Calculated properties

RPBE predicts that SnZrBa2O6 (P4/mmm, no. 123) has a hole mass (harmonic mean over directions) of 1.206 m_e.
LDA (VWN) predicts that beta-AlLi (Fd-3m, no. 227) (+2% (111) biaxial strain) has a density of states within about 0.2 eV of the Fermi level of 0.181 states/eV per atom and a mean Fermi velocity of 5.653 10⁵ m/s.
DFT (PBE) predicts that a sheet of TaVNb2S8 (+2.4% biaxial strain in its plane) has a density of states within about 0.2 eV of the Fermi level of 0.560 states/eV per atom, a spin polarisation near the Fermi level of 31.51 %, a largest spin moment on one atom of 1.485 μB, an energy relative to the unstrained cell of 9.928 meV/atom and a mean in-plane stress, positive in tension of 2.035 N/m.
MACE-MPA-0 (machine-learned potential) gives Pd6GeSi2 (P-6, no. 174) (remark: without LO-TO splitting) a top optical phonon of 347 cm-1.
PBE+D3(BJ) predicts that InTe (P-6m2) has a calculated smallest direct gap of 0.195 eV. In experiments on InTe (I4/mcm), the band gap is 0.22 eV (polycrystal, optical absorption).
PET-MAD-S 1.6 (machine-learned potential) predicts that ZrTiO4 (Cmmm) (-1.6% biaxial strain in the (100) plane) has an energy relative to the unstrained cell of 10.20 meV/atom and a mean in-plane stress, positive in tension of -9.047 GPa.
MACE-MPA-0 (machine-learned potential) predicts that ZnTi6Sb (P-6m2, no. 187) (pressure: 7.5 GPa) has a volume of 16.0 Å³/atom.
GLLB-SC predicts that ordered GaP0.5As0.5 (Cm, no. 8) (-3% (100) biaxial strain) has a hole mass (harmonic mean over directions) of 0.214 m_e.
SevenNet-0 (machine-learned potential) gives wurtzite CdSe (P63mc, no. 186) a lowest optical phonon at the zone centre (negative if imaginary) of 35.39 cm⁻¹.
DFT (PBEsol) gives AuBiSe2 (P3m1) an energy of formation of 0.02 eV/atom.
DFT (PBE) predicts that Hg3Cu6As4S12 (R3, no. 146) (+0.5% [0001] uniaxial strain) (remark: doubtful: the gap is so narrow that the bands may be inverted) has a hole mass (harmonic mean over directions) of 0.207 m_e.
DFT (PBEsol) predicts that ordered Ge0.2Si0.8C (Imm2, no. 44) (pressure: 4 GPa) has a calculated band gap of 1.21 eV.
DFT (PBE) gives ordered Ga0.5In0.5CuO2 (P-3m1, no. 164) (remark: doubtful) a hole mass (harmonic mean over directions) of 3.123 m_e.
DFT (PBEsol) predicts that spinel Y2CdS4 (Fd-3m) (+1% biaxial strain in the (001) plane, other dimensions held) has a mean electron mass of 0.22 m_e.
PBE+D3(BJ) gives AgAsO2 (P4mm, no. 99) a volume of 13.1 Å³/atom.
DFT (PBEsol) predicts that ordered In0.5Ga0.5P0.75As0.25 (Pm, no. 6) has a mean distance from the Ga site to its 4 nearest neighbours of 2.425 Å.
SCAN gives Heusler Co2MnSi (Fm-3m, no. 225) a density of states within about 0.2 eV of the Fermi level of 0.276 states/eV per atom, a mean Fermi velocity of 5.698 10⁵ m/s, a spin polarisation near the Fermi level of 99.72 % and a largest spin moment on one atom of 3.114 μB. In experiments on Co2MnSi (Fm-3m), the ordered moment is 3.57 μB (Heusler, for Mn).
PET-MAD-S 1.6 (machine-learned potential) predicts that SnK2Cl6 (Fm-3m, no. 225) (+2.4% axial strain along [110] at fixed cross-section) has an energy relative to the unstrained cell of 1.312 meV/atom and a uniaxial stress, positive in tension of 0.595 GPa.
MACE-MPA-0 (machine-learned potential) gives ordered Sn0.75Ge0.25O2 (Pmmm, no. 47) a volume of 11.9 Å³/atom.
DFT (PBE) predicts that La2NiO4 (Fmmm) (+1.5% shear strain between [110] and [001]) has a largest spin moment on one atom of 1.261 μB, an energy relative to the unstrained cell of 0.598 meV/atom and a shear stress of 0.949 GPa. As measured, unstrained La2NiO4 (P42/ncm) has an ordered moment of 1.7 μB (for Ni, roughly).
r2SCAN+D3(BJ) predicts that AlB5N4P2 (Amm2, no. 38) has a density of states within about 0.4 eV of the Fermi level of 0.099 states/eV per atom.
DFT (PBE) gives zinc-blende CdTe (F-43m) a density of 5.474 g/cm³, a mean distance to the nearest neighbour of 2.870 Å, a lattice constant a of 6.628 Å and a mean distance from the Te site to its 4 nearest neighbours of 2.870 Å. When CdTe (F-43m) is measured, the density is 5.9 g/cm³ (298 K) and a = 6.477 Å (sphalerite, 298 K).
MACE-MPA-0 (machine-learned potential) gives Sc4Sb2O (I4/mmm, no. 139) (remark: without LO-TO splitting) a top optical phonon of 472 cm-1.
optB86b-vdW gives MoSeTe (R3m, no. 160) (-1.2% (0001) biaxial strain) a calculated band gap of 0.74 eV.